First-principles data

* clausthalite (lead(II) selenide), at 6 GPa: DFT-PBE cell volume per atom 27.0 A^3/atom [observed: PbSe (Fm-3m) at ambient pressure: volume 28.67 Å³/atom (298 K, diffraction)]
* antifluorite lithium sulphide (Fm-3m, cubic): DFT-r2SCAN cell volume per atom 15.5 A^3/atom [observed: volume 15.62 Å³/atom (diffraction)]
* N4NbZr3 (Pm-3m, cubic), on the lattice of Ti3NbN4: DFT-PBEsol average nearest-neighbor distance 2.128 angstrom, mean distance between the zirconium site and the 6 closest atoms 2.128 angstrom
* Al2As2GaP (Cm, monoclinic): HSE06@PBE calculated Eg^dir 2.266 eV